First-principles data

Formula	Symmetry	Method	Volume [Å³/atom]	lab value
CuInTe₂	I4̄2d	optPBE-vdW	32	volume 29.33 Å³/atom (diffraction)